{"formula": "NiIr7", "sg": "Fm-3m", "case": "(110) facet", "xc": "r2SCAN", "surface formation energy [J/m^2]": 2.9}
{"formula": "Rh2Ge3Te3", "sg": "R-3", "xc": "r²SCAN+rVV10, without spin-orbit coupling, over all directions", "electron effective mass [m_e]": 1.02}
{"formula": "Hf2Zr4Ru5Pd2Ag2", "sg": "I4/mmm", "xc": "r2SCAN", "bulk modulus B [GPa]": 171}
{"formula": "ZrSn2", "sg": "Cmcm", "case": "(061) facet", "xc": "r2SCAN", "surface formation energy [J/m^2]": 1.0}
{"formula": "W5Ge3", "sg": "P4mm", "xc": "r2SCAN", "theoretical density [g/cm^3]": 15.36, "energy relative to the most stable decomposition products [meV per atom]": 235, "crystal binding energy relative to isolated atoms [eV atom⁻¹]": 6.20, "total DOS at the Fermi energy [per eV per atom]": 0.79}
{"formula": "Sc2Zr10Ga4C7I", "sg": "R-3m", "xc": "r2SCAN", "shear modulus [GPa]": 95, "modulus of elasticity in tension [GPa]": 230}
{"formula": "Hg2Zn2Se3S", "sg": "C2", "case": "(110) surface", "xc": "r²SCAN+rVV10", "surface formation energy [J/m^2]": 0.4}
{"formula": "Zn2SiO4", "sg": "I-42d", "xc": "HSEsol", "computed VBM–CBM gap [eV]": 4.7, "lab value": "Zn2SiO4 (willemite, R-3): band gap 5.4 eV"}
{"formula": "Mg4Re25", "sg": "I-43m", "xc": "r2SCAN", "bulk modulus B [GPa]": 307}
{"formula": "Gd2Ti2O5Se2", "sg": "I4/mmm", "xc": "r2SCAN", "shear modulus [GPa]": 55, "modulus of elasticity in tension [GPa]": 138}
{"formula": "Pd5AgBe4", "sg": "P4/mmm", "xc": "r2SCAN", "average volume per atom [Å³ per atom]": 12}
{"formula": "Ti2Ir2PtZn", "sg": "C2/m", "xc": "PBEsol", "magnetic moment [μB/atom]": 0.0}
{"formula": "Ta2WAu2", "sg": "I4/mmm", "case": "(107) surface", "xc": "r²SCAN+rVV10", "surface formation energy [J/m^2]": 2.8}
{"formula": "Li4CdZnIn4Se4S6", "sg": "P21/m", "xc": "HSE06", "computed VBM–CBM gap [eV]": 2.4}
{"formula": "CuAl", "sg": "P213", "xc": "r2SCAN", "average volume per atom [Å³ per atom]": 13, "lab value": "CuAl (C2/m): volume 14.03 Å³/atom (diffraction)"}
{"formula": "Sc2Nb3Si4", "sg": "Cmcm", "xc": "r2SCAN", "mean E_vac for a set of vacancies [eV]": 1.23}
{"formula": "CaLaCoNiAl4", "sg": "P21/m", "xc": "PBEsol", "formation energy [eV atom⁻¹]": -0.5}
{"formula": "MgScReN4", "sg": "Cmcm", "xc": "r2SCAN", "shear modulus [GPa]": 75, "modulus of elasticity in tension [GPa]": 193}
{"formula": "Ag2In8As7Te3", "sg": "Cm", "case": "(100) facet", "xc": "RPBE", "DFT-RPBE adsorption energy E_ads of H [eV]": 0.00, "DFT-RPBE adsorption energy E_ads of Cl [eV]": -0.40, "RPBE adsorption energy of H relative to that of Cl [eV]": 0.40}
{"formula": "Mo3CoGe8", "sg": "C2/m", "xc": "r2SCAN", "formation energy [eV atom⁻¹]": 0.1}
{"formula": "HfTi2N3", "sg": "Immm", "case": "H_i defect", "xc": "r2SCAN", "binding energy for single-H insertion [eV]": -2.01, "excess volume of the cell with one added H atom over the pristine cell [Å3]": 2.6, "change in total magnetic moment of the cell on adding one H atom [Bohr magnetons]": 0.00}
{"formula": "vanadium pentoxide", "sg": "Pmc21", "xc": "r2SCAN", "magnetic moment [μB/atom]": 0.0}
{"formula": "RbZr4Cl5", "sg": "P2/c", "xc": "r²SCAN+rVV10", "average volume per atom [Å³ per atom]": 25}
{"formula": "La3YMg2Te2Se6", "sg": "P21/c", "xc": "r2SCAN", "average volume per atom [Å³ per atom]": 31}
{"formula": "Hf3Te2", "sg": "I4/mmm", "case": "(001) facet", "xc": "r²SCAN+rVV10", "workfunction [eV]": 4.1}
{"formula": "MgPtZn2", "sg": "I4/mmm", "xc": "r2SCAN", "theoretical density [g/cm^3]": 9.90, "energy relative to the most stable decomposition products [meV per atom]": 4, "crystal binding energy relative to isolated atoms [eV atom⁻¹]": 3.13, "total DOS at the Fermi energy [per eV per atom]": 0.22}
{"formula": "KLu2Sc3Ir4Au2", "sg": "P4/mmm", "xc": "r2SCAN", "magnetic moment [μB/atom]": 0.0}
{"formula": "Mg6AgGa3", "sg": "P21/m", "case": "(010) facet", "xc": "r2SCAN", "workfunction [eV]": 3.8}
{"formula": "MgGa2GeO6", "sg": "R3", "xc": "r2SCAN", "theoretical density [g/cm^3]": 5.76, "energy relative to the most stable decomposition products [meV per atom]": 47, "crystal binding energy relative to isolated atoms [eV atom⁻¹]": 5.00}
{"formula": "WPt", "sg": "P4/mmm", "xc": "PBEsol", "average volume per atom [Å³ per atom]": 15}
{"formula": "potassium germanium bromide", "sg": "Pnma", "xc": "HSE06", "average volume per atom [Å³ per atom]": 32}
{"formula": "realgar (As4S4)", "sg": "P21/c", "case": "(120) surface", "xc": "r²SCAN+rVV10", "surface formation energy [J/m^2]": 0.2}